First-principles data

Within HSE06, GaSc2S (space group P63/mmc) (remark: doubtful: it includes the strain energy of another functional's geometry) is found to have an enthalpy of formation of -1.30 eV per atom. Within rev-vdW-DF2, hexagonal palladium monotelluride is found to have an electronic density of states near the Fermi level (within about 0.4 eV) of 0.532 states/eV per atom. Within sX-LDA, AuCsSeS (space group P2/m) (4 + 4 superlattice) is found to have a calculated band gap of 1.49 eV. Within PBEsol, Cu6InSn (space group P4/nmm) (2 + 2 superlattice) is found to have an enthalpy of formation of 0.01 eV per atom. Rh2LaSi2O (space group I4/mmm) was studied in r2SCAN, where its electronic density of states near the Fermi level (within about 0.4 eV) equals 0.387 states/eV per atom. CuTiAu4 (space group Amm2) (1 + 1 superlattice) was studied in PBEsol, where its average distance from Ti to its 12 nearest neighbors equals 2.814 Å. Within HSE06, lanthanum niobate (LaNbO4) (space group Cmc21) is found to have a calculated band gap of 4.51 eV. When LaNbO4 (monoclinic fergusonite, C2/c) is measured, the band gap is 4.35 eV (powder, UV-vis diffuse reflectance). Within HSE06, ZnMgSbN3 (space group Cm) (2 + 2 superlattice) is found to have an orientationally averaged effective hole mass (harmonic average) of 0.628 m_0.